Crystal, Symmetry, Case, Functional, Result, measured
CsTaSb₂O₈, C2/m, -, r2SCAN meta-GGA, mean Sb-site bond distance (CN = 4) 1.881 Å, -
Heusler MnCo2Si, Fm-3m, +1% biaxial strain in the (111) plane, MS-PBEl, magnetic moment per atom 1.2 μ_B/atom, "unstrained MnCo2Si (L2_1 Heusler, Fm-3m): saturation moment per atom 1.242 μB (5 K, SQUID magnetometry)"
Nb₄Ni, Fmmm, -, GGA-PBEsol, theoretical band gap E_g 0.0 eV, -
MnPtNiSn, F4̄3m, under 4 GPa pressure, GGA-PBEsol, average volume per atom 14 A^3/atom, -